Formula; Symmetry; System; experiment; Method; Remark; Result
Pt2CuAl; P4/mmm; +3% uniaxial strain along [110]; -; DFT (LDA); doubtful; mean transverse strain ε_trans -0.982 %
orthorhombic Ba₂ScTaO₆; Pmm2; -; -; DFT (PBE); -; electron effective mass m* 0.49 mₑ
rhombohedral CuGaO₂; R3m; +1% [11̄00] uniaxial strain; -; DFT (PBEsol); -; mean transverse strain ε_trans -0.449 %
Cu2GaAlO4; P-3m1; +1.2% biaxial strain in the (10-10) plane; -; DFT (PBEsol); -; "c lattice constant 11.48 angstrom; ρ_calc 5.655 g/cm³; avg. NN distance r_NN 1.886 angstrom; shortest Ga–neighbor distance in the first coordination shell 1.971 angstrom; longest center-to-vertex distance in the Ga coordination polyhedron 1.988 angstrom; out-of-plane strain normal to (101̄0) -0.806 %"
orthorhombic TaNbP₂; Imm2; -; -; DFT (PBE); -; incompressibility 197 GPa
cubic Nb; Im3̄m; -; volume 18.56 Å³/atom (diffraction); LAK; -; cell volume per atom 19.3 Å³ per atom
trigonal Ag₂PbHfO₄; P3̄m1; -; -; MACE-MPA-0 (machine-learned potential); -; incompressibility 98 GPa
triclinic Na₄SnO₄; P1̄; -4.5% [001] uniaxial strain; -; DFT (PBEsol); -; "longest center-to-vertex distance in the Na coordination polyhedron 2.661 angstrom; mean transverse strain ε_trans 1.491 %"
tetragonal Ti₂NbN₃; I4/mmm; +2.25% biaxial (001) strain at constant perpendicular cell length; -; optB88-vdW; -; calculated E_gap 0.00 eV
Cd3SeTe2; Immm; -; -; PET-OMat-S (machine-learned potential); -; formation energy -0.34 eV/atom
monoclinic ScInSiGeO₇; C2; C2 ordering, 0% unlike pairs; -; SevenNet-l3i5 (machine-learned potential); -; cell volume per atom 12.6 Å³ per atom
hexagonal LaAg₂; P6/mmm; -; -; MS2; -; cell volume per atom 23.9 Å³ per atom
cubic SnSi₂; Fm3̄m; -; -; GFN1-xTB (tight binding); -; structural energy difference relative to the Cm form 744.0 meV/atom
orthorhombic PbGe₇; Pmm2; -; -; LAK; -; electronic DOS in a window of about ±0.2 eV centered on the Fermi energy 0.020 states/eV per atom
trigonal Mg₃O₂Se; P3̄m1; -; -; WC; -; "Hill shear modulus 49.84 GPa; isotropic Young's modulus in the Voigt–Reuss–Hill (VRH) scheme 129.4 GPa; single-crystal elastic constant C11 165.0 GPa; single-crystal elastic constant C12 96.53 GPa; single-crystal elastic constant C13 65.91 GPa; single-crystal elastic constant C33 175.7 GPa"
tetragonal LuAu₂; I4/mmm; -; -; PET-OMat-S (machine-learned potential); -; formation energy -0.91 eV/atom
hcp Cu; -; +1.6% biaxial (0001) strain at constant perpendicular cell length; -; SevenNet-0 (machine-learned potential); -; "ΔE vs. the undeformed cell 5.615 meV/atom; average of the two in-plane principal stresses (tension taken as positive) 4.578 GPa"
monoclinic Cd₇HgS₈; Cm; under biaxial strain of +2% in the (010) plane; -; HSE06@PBE; -; calculated E_gap 1.72 eV
cubic V₂WNb; Fm3̄m; -; -; PET-OMat-S (machine-learned potential); -; formation energy 0.00 eV/atom
CdLiBi; P4/nmm; -; -; DFT (PBEsol); -; cell volume per atom 22.8 Å³ per atom
Ga4PAsSb2; Pm; -2.4% uniaxial strain along [100]; -; DFT (PBEsol); -; "ΔE vs. the undeformed cell 2.988 meV/atom; uniaxial tensile stress (negative in compression) -1.542 GPa"
monoclinic RuFe₆; C2/m; +3% [010] uniaxial strain; -; DFT (LDA); -; "electronic DOS in a window of about ±0.2 eV centered on the Fermi energy 1.016 states/eV per atom; spin polarisation near the Fermi level 24.26 %; largest local spin magnetic moment μ_spin 2.322 Bohr magnetons"
33R-SiC; -; -1.6% [0001] uniaxial strain; unstrained SiC (33R, R3m): band gap 3.0 eV; hybrid DFT (HSE06); -; calculated E_gap 2.78 eV
MoTe₂; -; sheet, +1% equibiaxial in-plane strain; -; DFT (LDA); -; "ΔE vs. the undeformed cell 2.404 meV/atom; average in-plane stress (tensile positive) 1.111 N/m"
alpha-Ti₃C₂Si; -; under biaxial strain of +3% in the (0001) plane; -; DFT (PBE); -; "electronic DOS in a window of about ±0.4 eV centered on the Fermi energy 0.327 states/eV per atom; ΔE vs. the undeformed cell 25.21 meV/atom; average of the two in-plane principal stresses (tension taken as positive) 10.74 GPa"
tetragonal RhCd₂; P4/mmm; -; -; WC; without LO-TO splitting; highest-frequency Γ mode without LO–TO splitting 235 1/cm
tetragonal Fe₂Co₃Pt₃; P4̄m2; +1.6% biaxial (001) strain at constant perpendicular cell length; -; DFT (PBE); -; "electronic DOS in a window of about ±0.2 eV centered on the Fermi energy 0.815 states/eV per atom; spin polarisation near the Fermi level -60.15 %; largest local spin magnetic moment μ_spin 3.098 Bohr magnetons; ΔE vs. the undeformed cell 7.768 meV/atom; average of the two in-plane principal stresses (tension taken as positive) 6.730 GPa"
Sc2GaN3; I4/mmm; -; -; DFT (PBEsol); without LO-TO splitting; highest-frequency Γ mode without LO–TO splitting 647 1/cm
beta-Ta; P42/mnm; -; -; DFT (PBE); -; electronic DOS in a window of about ±0.4 eV centered on the Fermi energy 0.884 states/eV per atom
monoclinic Hf₂ZrTiS₈; P2/m; +3% [010] uniaxial strain; -; DFT (LDA); -; calculated E_g (direct) 0.362 eV
TiSiC2; P3m1; -1.5% biaxial strain in the (0001) plane; -; DFT (PBEsol); -; "unit-cell parameter a 3.131 angstrom; c lattice constant 10.67 angstrom; ρ_calc 3.666 g/cm³; avg. NN distance r_NN 1.923 angstrom; shortest C–neighbor distance in the first coordination shell 1.888 angstrom; longest center-to-vertex distance in the C coordination polyhedron 2.075 angstrom"
monoclinic SiGe; P2₁/m; +2% biaxial (001) strain at constant perpendicular cell length; -; MACE-MPA-0 (machine-learned potential); -; lowest optical phonon frequency at Γ (imaginary shown as negative) 91.61 1/cm